crystal & symmetry & case & functional & remark & result & measured \\
\hline
Pb2HgSTe2 & Imm2 & - & PBEsol & - & formation energy per atom -0.3 eV/atom & - \\
rhombohedral BiLu$_{2}$O$_{6}$Sb & R3 & - & MACE-MPA-0 (machine-learned potential) & - & cell volume per atom 16 A^3/atom & - \\
hexagonal Cu$_{2}$TeY$_{2}$ & P-6m2 & - & r²SCAN+rVV10 & - & formation energy per atom -0.8 eV/atom & - \\
rhombohedral Co$_{2}$PdSn$_{4}$ & R-3m & - & HSE03 & - & cell volume per atom 19 A^3/atom & - \\
Hg4Se3S & Amm2 & -1.5% uniaxial strain along [010] & AM05 & - & cell volume per atom 29 A^3/atom & - \\
rhombohedral MgSc$_{2}$Se$_{4}$ & R3m & - & r²SCAN+D3(BJ)-ATM & without LO-TO splitting & highest-frequency Γ mode without LO–TO splitting 327 cm-1 & - \\
Sc2AsN & P4/mmm & - & r²SCAN-L & doubtful: the cell and its end members may not have kept one structure & mixing energy relative to ScN and ScAs in the Fm-3m structure 558.6 meV per atom & - \\
AlB2-type zirconium diboride & - & ε$_{biax}$ = +1% in the (10-10) plane & MACE-MPA-0 (machine-learned potential) & - & cell volume per atom 11 A^3/atom & unstrained ZrB2 (P6/mmm): volume 10.18 Å³/atom (diffraction) \\